* LaBiFe2O6 (R3): r2SCAN enthalpy of formation -2.1 eV/atom
* tetragonal PTO (P4mm): TPSS (remark: doubtful: it includes the strain energy of another functional's geometry) enthalpy of formation -2.4 eV/atom; vs measured: formation enthalpy = -1198.7 kJ/mol, or -2.4847 eV/atom (macedonite, 298.15 K)
* Ag2SiTeO6 (R3): MACE-MPA-0 (machine-learned potential) enthalpy of formation -1.3 eV/atom
* Li4Mn3ZnO8 (C2/m): PBE+U enthalpy of formation -2.1 eV/atom
* Zn2HfSnO6 (R3): WC enthalpy of formation -2.2 eV/atom
* BaCa2Bi2 (P-3m1): PBE enthalpy of formation -0.9 eV/atom
* Al2NP (P3m1): r2SCAN enthalpy of formation -0.8 eV/atom
* Sr2BiNbO6 (Amm2): r2SCAN+rVV10 enthalpy of formation -2.6 eV/atom
* In3Ga2AlSb6 (Cm): r2SCAN enthalpy of formation -0.2 eV/atom
* Ga3Te (Fm-3m): r2SCAN (remark: doubtful: it includes the strain energy of another functional's geometry) enthalpy of formation 0.3 eV/atom
* VSi4C5 (P3m1): PBE (remark: doubtful: it includes the strain energy of another functional's geometry) enthalpy of formation -0.1 eV/atom
* PtPd2 (Immm): PET-OMat-S (machine-learned potential) enthalpy of formation 0.0 eV/atom
* LaYNi2Se6 (P4/mmm): PBEsol (remark: doubtful: it includes the strain energy of another functional's geometry) enthalpy of formation -0.8 eV/atom
* monoclinic tungsten diphosphide: TPSS (remark: doubtful: it includes the strain energy of another functional's geometry) enthalpy of formation -0.4 eV/atom
* cubic double perovskite Sr2MnMoO6: LAK (remark: doubtful: it includes the strain energy of another functional's geometry) enthalpy of formation -2.7 eV/atom
* ScPb2TaO6 (Amm2): PBEsol enthalpy of formation -2.4 eV/atom
* Sc6SnB2Sb (P4/mmm): PBE (remark: doubtful: it includes the strain energy of another functional's geometry) enthalpy of formation -0.7 eV/atom
* ZnO (F-43m): MACE-MPA-0 (machine-learned potential) enthalpy of formation -1.6 eV/atom; vs measured: ZnO (hexagonal, P63mc): formation enthalpy = -1.816 eV/atom (298 K)
* L12 AlNi3: SevenNet-l3i5 (machine-learned potential) enthalpy of formation -0.5 eV/atom; vs measured: formation enthalpy = -160 kJ/mol (give or take 0.017, at room temperature, by solution calorimetry)
* MgZn3Te4 (P6_3mc): MACE-MPA-0 (machine-learned potential) enthalpy of formation -0.6 eV/atom
* fluorite TiO2 (Fm-3m): r2SCAN (remark: doubtful: it includes the strain energy of another functional's geometry) enthalpy of formation -3.1 eV/atom; vs measured: TiO2 (rutile, P42/mnm): formation enthalpy = -945 kJ/mol (298.15 K)
* PbMgSSe (Pmm2): PET-MAD-S 1.6 (machine-learned potential) enthalpy of formation -1.0 eV/atom
* TaNbW2O8 (Pm): PBEsol enthalpy of formation -2.3 eV/atom
* MgZn4S4Se (R3m): PBEsol enthalpy of formation -0.9 eV/atom
* MnNi2CoB2 (Cm): PET-OMat-S (machine-learned potential) enthalpy of formation -0.3 eV/atom
* Mg2ZrO4 (Imma): MACE-MPA-0 (machine-learned potential) enthalpy of formation -3.1 eV/atom
* InAlAsSb (Pmm2): PBE enthalpy of formation -0.2 eV/atom
* ScIn3Ga2N6 (Cm): PBE (remark: doubtful: it includes the strain energy of another functional's geometry) enthalpy of formation -0.3 eV/atom
* Co6CdP4 (P-6m2): PBE enthalpy of formation -0.5 eV/atom
* ScInN2 (C2/m): PBE enthalpy of formation -0.8 eV/atom
* MgZnO2 (P3m1), P3m1-ordered, unlike-pair fraction 17%: r2SCAN (remark: doubtful: it includes the strain energy of another functional's geometry) enthalpy of formation -2.3 eV/atom
* MnGeO3 (R3c): PBEsol (remark: doubtful: it includes the strain energy of another functional's geometry) enthalpy of formation -1.5 eV/atom